1. rock-salt SnSe (Fm-3m), +2% biaxial strain in the (001) plane: PBEsol density 6.034 g/cm³, mean distance to the nearest neighbour 2.962 Å, shortest distance from Sn to its first shell of neighbours 2.962 Å, longest distance from Sn to its first shell of neighbours 3.030 Å, strain normal to the (001) plane -0.295 %; vs experimental value: unstrained SnSe (orthorhombic, Pnma): density = 6.18 g/cm³
2. CdZnSe2 (R3m): PBE density 5.247 g/cm³, mean distance to the nearest neighbour 2.533 Å, lattice constant a 4.208 Å, lattice constant c 20.79 Å, mean distance from the Se site to its 4 nearest neighbours 2.587 Å
3. monoclinic HgMgO2 (Cm): PBE density 7.112 g/cm³, mean distance to the nearest neighbour 2.054 Å, lattice constant a 5.930 Å, lattice constant b 3.424 Å, lattice constant c 5.907 Å, β of the conventional cell 90.01 °
4. In2PBr (P-6m2): rev-vdW-DF2 density 3.937 g/cm³, mean distance to the nearest neighbour 2.729 Å, lattice constant a 4.184 Å, lattice constant c 18.95 Å, mean distance from the Br site to its 3 nearest neighbours 2.969 Å
5. tetragonal GeS2Zn (P4mm): rev-vdW-DF2 density 4.013 g/cm³, mean distance to the nearest neighbour 2.433 Å, lattice constant a 4.703 Å, lattice constant c 3.781 Å, mean distance from the Ge site to its 4 nearest neighbours 2.617 Å
6. wurtzite InN (P63mc): PBE density 6.658 g/cm³, mean distance to the nearest neighbour 2.183 Å, lattice constant a 3.581 Å, lattice constant c 5.788 Å, mean distance from the In site to its 4 nearest neighbours 2.185 Å; vs experimental value: density = 6.78 g/cm³ (wurtzite), a = 3.533, c = 5.693 Å (hexagonal)
7. cubic Fe4ScY (F-43m), -0.5% biaxial strain in the (001) plane: PBEsol density 6.989 g/cm³, mean distance to the nearest neighbour 2.593 Å, shortest distance from Fe to its first shell of neighbours 2.447 Å, longest distance from Fe to its first shell of neighbours 2.479 Å, strain normal to the (001) plane 0.523 %
8. monoclinic HgO3Si (C2/m): PBEsol density 7.871 g/cm³, mean distance to the nearest neighbour 1.829 Å, lattice constant a 14.53 Å, lattice constant b 2.798 Å, lattice constant c 5.898 Å, β of the conventional cell 103.1 °
9. eta-AuSn4 (Ccce): PBE density 8.465 g/cm³, mean distance to the nearest neighbour 2.913 Å, lattice constant a 6.609 Å, lattice constant b 11.98 Å, lattice constant c 6.657 Å, mean distance from the Au site to its 8 nearest neighbours 2.924 Å; vs experimental value: a = 6.547, b = 11.757, c = 6.496 Å (X-ray diffraction, on the paper's own axes); AuSn4 (Aea2): density = 8.931 g/cm³ (297.8 K, specific gravity of alloy at this composition)
10. rhombohedral STeW (R3m): PBE+D3(BJ) density 9.345 g/cm³, mean distance to the nearest neighbour 2.523 Å, lattice constant a 3.324 Å, lattice constant c 19.13 Å, mean distance from the W site to its 3 nearest neighbours 2.424 Å
11. orthorhombic SSeSn2 (Pmn2_1): rVV10 density 5.269 g/cm³, mean distance to the nearest neighbour 2.747 Å, lattice constant a 4.157 Å, lattice constant b 11.70 Å, lattice constant c 4.516 Å, mean distance from the Sn site to its 3 nearest neighbours 2.768 Å
12. rhombohedral As2PbSi (R3m): PBEsol density 5.969 g/cm³, mean distance to the nearest neighbour 2.538 Å, lattice constant a 4.465 Å, lattice constant c 18.61 Å, mean distance from the As site to its first shell of neighbours 2.585 Å